Computed values

- CsCl-type RhY: rev-vdW-DF2 ħω_p (directional average) 4.246 eV, ρ_0λ averaged over transport directions 14.76 10⁻¹⁶ Ω m²
- alpha-Sn, at 0.5 GPa: GFN1-xTB (tight binding) volume per atom 34.1 A^3/atom [measured: Sn (Fd-3m) at ambient pressure: volume 34.19 Å³/atom (diffraction)]
- rock-salt InN: DFT (PBEsol) (remark: doubtful) density of states within about 0.2 eV of the Fermi energy 0.009 states/eV per atom
- cubic ordered Ta0.5Nb0.5Mo (Fm-3m, No. 225), on the lattice of TaWMo2: DFT (PBEsol) density of states within about 0.2 eV of the Fermi energy 0.564 states/eV per atom, average v_F 8.398 10⁵ m/s, modulus of rigidity (Hill average) 101.9 GPa, VRH-averaged elastic modulus E 271.3 GPa, second-order elastic constant C11 450.8 GPa, second-order elastic constant C12 175.8 GPa